Simulation summary

| Formula | Symmetry | System | Functional | Remark | Theoretical band gap [eV] | lab value |
|---|---|---|---|---|---|---|
| PtWS4 | P-6m2 | - | PBEsol | - | 0.00 | - |
| MnCoPtNi | Pmmm | +3% biaxial strain in the (001) plane | PBEsol | - | 0.00 | - |
| Ca4Cu2PbBi | R-3m | on the lattice of Ca4Ag2PbBi | PBE | - | 0.00 | - |
| orthorhombic germanium monosulfide | - | (100) in-plane biaxial strain of +2.4% | GW (G₀W₀@PBE) | - | 1.75 | unstrained GeS (Pnma): band gap 1.59 eV (single crystal, room-temperature absorption) |
| MgCaCl4 | P4/mmm | - | GW (G₀W₀@PBE) | - | 5.63 | - |
| MoVTiN3 | P3m1 | - | PBEsol | - | 0.00 | - |
| Ag4ClI3 | P3m1 | +4.5% shear strain between [1-100] and [0001] | PBE+D3(BJ) | - | 1.07 | - |
| ZnMg2O3 | P-3m1 | (0001) in-plane biaxial strain of -2% | GW (G₀W₀@PBE) | - | 5.73 | - |
| Nb2O5 | Pmm2 | - | HSE06@PBE | - | 3.25 | Nb2O5 (phase not stated): band gap 3.49 eV (approximate) |
| Pb5Ge3O8 | Cm | (010) in-plane biaxial strain of -3% | HSE06@PBE | - | 1.68 | - |
| Nb4AsP3 | C2 | +2.4% biaxial strain in the (001) plane, other dimensions held | BLYP | - | 0.00 | - |
| ordered AlP0.25As0.75 | I-42m | - | LDA | - | 1.22 | - |
| FeB-type TiSi | Pnma | +3% uniaxial strain along [001] | PBEsol | - | 0.00 | unstrained TiSi (Pnma): band gap 0 eV (metallic, no gap) |
| GaZn2Si | Fm-3m | at a pressure of 12 GPa | LDA | - | 0.00 | - |
| Y4LaMg5 | P4/mmm | - | optB88-vdW | - | 0.00 | - |
| FePS3 | C2/m | -2.4% biaxial strain in the (001) plane | HSE06 | not the ground state | 2.62 | - |
| AgLiC12 | P6/mmm | - | PBE | - | 0.00 | - |
| Pt2CoHfSi4 | Pm | - | r2SCAN | - | 0.00 | - |
| SnIn4Ag2 | I4mm | +2.4% equibiaxial strain in (100), other strain components zero | PBE | - | 0.00 | - |
| ordered Sn0.5Si0.5O2 | R-3m | - | HSE06@PBE | - | 4.73 | - |
| BiSn2Cu7Ag2 | P3m1 | - | PBE | - | 0.00 | - |
| Cd3S2Te | P-3m1 | - | PBE | - | 0.00 | - |
| Al2BiLaO6 | R32 | - | r2SCAN | - | 3.18 | - |
| cubic ruthenium tetroxide | - | - | r2SCAN+D3(BJ) | - | 2.59 | - |
| Mo4W2TaTi | P4/mmm | (001) in-plane biaxial strain of +0.75% | vdW-DF2 | - | 0.00 | - |
| MoWNb2S8 | P3m1 | (0001) in-plane biaxial strain of +1% | LDA | - | 0.00 | - |
| Fe2CoPd3Ni2 | Pmmm | - | AM05 | - | 0.00 | - |
| Al3Y2N5 | I4/mmm | - | PBEsol | - | 0.22 | - |
| ordered Hf0.5Zr0.5O2 | Pc | +0.8% uniaxial strain parallel to [010] | HSE06@PBE | - | 6.05 | - |
| ScAuI4 | C2/m | at a pressure of 3 GPa | rSCAN | - | 0.36 | - |
| Zr4GeAlC2 | P-6m2 | - | LDA | - | 0.00 | - |
| lonsdaleite-type tin | - | (11-20) in-plane biaxial strain of -1% | PBE | - | 0.00 | unstrained Sn (α, Fd-3m): band gap 0.0 eV (0 K) |